Calculated properties

1. ordered Sn0.5Si0.5O2 (space group #65), +3% shear deformation between [010] and [100]: PBE0@PBE calculated bandgap energy 4.8 eV
2. Sn2SiGeO8 (space group #47): PBE+D3 calculated bandgap energy 0.9 eV
3. Sr3HfZrO7 (space group I4mm): HSE03 calculated bandgap energy 4.6 eV
4. h-boron nitride, (0001) plane strained biaxially by +2.4%: HSE06@PBE calculated bandgap energy 4.6 eV [experiment: unstrained BN (hexagonal layered, P63/mmc): band gap = 6.08 eV (two-photon excitation spectroscopy)]